Computed values

crystal & symmetry & case & observed & functional & remark & result \\
\hline
InPd₃Mg₃ & R3̄m, rhombohedral & - & - & HSE & - & density of states within about 0.2 eV of the Fermi energy 0.296 states/eV per atom \\
SrSbAs & P3m1 & on the lattice of BaSbAs & - & TASK & - & density of states within about 0.2 eV of the Fermi energy 0.217 states/eV per atom \\
Ag₃NbMg₂ & P4/mmm, tetragonal & on the lattice of Mg2NbPd3 & - & GGA-PBEsol & doubtful & electron-phonon coupling strength λ 0.315 \\
PbSrBr₄ & P4/mmm, tetragonal & - & - & PET-OMAD-S (machine-learned potential) & - & compression modulus 33 GPa \\
Sr₂BaTe₃ & P3̄m1, trigonal & - & - & GGA-PBEsol & - & calculated energy band gap 1.47 eV \\
TiAuZnSi & Pmmm & - & - & SG4 & - & density of states within about 0.2 eV of the Fermi energy 0.394 states/eV per atom; average Fermi velocity 5.131 10⁵ m/s \\
SnSc & Cmcm, orthorhombic & - & - & LDA & without LO-TO splitting & highest phonon wavenumber at q = 0 (without LO–TO splitting) 236 cm⁻¹ \\
ScNaS₂O₈ & P3̄m1, trigonal & - & - & r²SCAN & doubtful & effective mass of electrons 1.32 mₑ \\
In₃SeS & P2/m, monoclinic & - & - & SevenNet-0 (machine-learned potential) & - & E_form -0.40 eV/atom \\
TlKSi & P6̄m2, hexagonal & - & - & GGA-PBEsol & - & E_form 0.10 eV/atom \\
PtSr₂Se & R3̄m, rhombohedral & - & - & vdW-DF-cx & - & E_form -1.40 eV/atom \\
ordered Ta₀.₅Nb₀.₅Ni & P4/mmm, tetragonal & - & - & TPSS & - & atomic volume 14.0 Å³/atom \\
PdRb₂F₅ & P4/mmm, tetragonal & at 7.5 GPa & - & HSE & - & density of states within about 0.2 eV of the Fermi energy 0.051 states/eV per atom \\
Zr₂BaNaO₆ & P4/mmm, tetragonal & - & - & SevenNet-0 (machine-learned potential) & - & E_form -2.80 eV/atom \\
Cu2HgTiS4 & I-42m & - & - & B1WC & - & calculated energy band gap 1.38 eV \\
Co₂SrGe₂ & I4/mmm, tetragonal & - & a = 4.071, c = 10.683 Å (powder XRD) & r²SCAN & - & crystallographic density Dx 6.671 g/cm³; mean nearest-neighbor separation 2.497 Å; unit-cell parameter a 3.987 Å; c-axis lattice parameter 10.98 Å; mean distance d_avg of the 4 nearest atoms from the Co site 2.314 Å \\
ordered Ga₀.₈Al₀.₂Sb & Imm2, orthorhombic & +6.75% shear strain between [001] and [010] & - & GGA-PBEsol & - & ΔE vs. the undeformed cell 15.70 meV per atom; tangential stress 2.572 GPa \\
GaAlAg₂S₄ & I4̄, tetragonal & - & - & DD-RSH-CAM & - & calculated energy band gap 3.32 eV \\
ordered GaP₀.₂As₀.₈ & I4̄m2, tetragonal & +1.6% biaxial strain in the (001) plane & - & GGA-PBEsol & without LO-TO splitting & highest phonon wavenumber at q = 0 (without LO–TO splitting) 340 cm⁻¹ \\
Cu₃SbS₄ & P4̄3m, cubic & -1.2% uniaxial strain along [111] & unstrained Cu3SbS4 (I-42m): volume = 19.49 Å³/atom (diffraction) & GGA-PBEsol & - & atomic volume 18.9 Å³/atom \\
TaLaCaSrO₆ & Cm, monoclinic & - & - & OFR2 & - & atomic volume 14.5 Å³/atom \\
NaAlSnPbO6 & R3 & - & - & HSE & - & crystallographic density Dx 6.729 g/cm³; mean nearest-neighbor separation 1.985 Å; unit-cell parameter a 5.277 Å; c-axis lattice parameter 14.49 Å; avg. distance from Pb to its 6 NNs 2.186 Å; avg. distance from Sn to its 6 NNs 2.071 Å \\
PbCoFeCr & F4̄3m, cubic & on the lattice of CrFeCoGe & - & PET-OMat-S (machine-learned potential) & without LO-TO splitting & highest phonon wavenumber at q = 0 (without LO–TO splitting) 315 cm⁻¹ \\
CuRuHf₂ & Fm3̄m, cubic & - & - & PET-OMat-S (machine-learned potential) & - & longitudinal wave velocity of the polycrystalline aggregate 4.087 km/s; transverse sound velocity vt of the polycrystalline aggregate 1.799 km/s; θD from elastic constants 234.7 K \\